At the rev-vdW-DF2 level, MgO [Fm3̄m, No. 225] shows a bulk modulus K of 155 GPa. As measured, MgO (Fm-3m) has a bulk modulus of 160.3 GPa (isothermal).

According to revPBE, cotunnite-type SrH₂ has an E_form of -0.47 eV per atom. In experiments on it, the formation enthalpy is -177 kJ/mol (α, PbCl2 type, 298 K).

At the r²SCAN+rVV10 level, K2Cd(CN)4 [Fd-3m] shows a V/N of 23.6 A^3/atom. Experiment gives it a volume of 24.06 Å³/atom (diffraction).

At the RPBE level, AsI₃ [R3̄, No. 148] (remark: it relaxed far from the starting structure) shows a lattice parameter a of 8.597 Å and a length of lattice vector c of 29.632 Å. Measurements on AsI3 (R-3) find a = 7.208, c = 21.436 Å (diffraction).

At the r²SCAN+D4 level, Hg₃Cs₂S₄ [Ibam, No. 72] shows an E_form of -0.73 eV per atom.

At the RPBE level, AlB2-type HfB2 [P6/mmm] shows a second-order elastic constant C33 of 426 GPa, a second-order elastic constant C44 of 247 GPa and a second-order elastic constant C66 of 256 GPa.

According to r2SCAN meta-GGA, inverse spinel In₂MgS₄ [Imma, No. 74] has a V/N of 22.2 A^3/atom. Measurements on In2MgS4 (Fd-3m) find a volume of 21.80 Å³/atom (diffraction).

According to r²SCAN+rVV10, hexagonal GaPtMn [P6₃/mmc, No. 194] has a lattice parameter a of 4.312 Å and a length of lattice vector c of 5.541 Å. Experimentally, GaPtMn (P63/mmc) has a = 4.328, c = 5.576 Å (diffraction).

According to HSEsol, CsCl-type CdTm [Pm3̄m, No. 221] has an aggregate shear modulus of 35.7 GPa, an E_iso of 91.3 GPa, an isotropic Poisson ratio ν of 0.279, a second-order elastic constant C11 of 92.3 GPa, a second-order elastic constant C12 of 57.1 GPa and a second-order elastic constant C13 of 57.1 GPa.

At the HSE06+D3 level, delafossite CuLaO₂ [R3̄m, No. 166] (remark: without LO-TO splitting) shows a maximum zone-center phonon frequency (no LO-TO splitting) of 663 cm⁻¹. Measurements on it find a highest zone-centre phonon of 652 cm⁻¹ (3-layer polytype, powder, Raman).

At the r²SCAN+D3 level, KSbSe2 [P-1] shows a V/N of 30.2 A^3/atom. In experiments on it, the volume is 30.48 Å³/atom (diffraction).

According to r²SCAN0, Nd₁₀OSe₁₄ [I4₁/acd, No. 142] has a V/N of 25.6 A^3/atom. When it is measured, the volume is 25.10 Å³/atom (293 K, diffraction).

According to r²SCAN+rVV10, A15 V₃Si has a cohesive energy per atom of 5.42 eV per atom.

At the r²SCANh level, Hf5Sn3 [P63/mcm] shows a V/N of 21.8 A^3/atom. When Hf5Sn3 (P63/mcm) is measured, the volume is 21.79 Å³/atom (diffraction).

At the revPBE level, epsilon-FeSi [P213] shows a lattice parameter a of 4.467 Å. Experimentally, FeSi (P213) has a = 4.486 Å (B20 cubic chiral, single crystal, 300 K, single-crystal X-ray diffraction).

At the r²SCAN+rVV10 level, D024 Pd₃Hf shows a lattice parameter a of 5.598 Å and a length of lattice vector c of 9.190 Å. Experimentally, it has a = 5.606, c = 9.211 Å (TiNi3 type).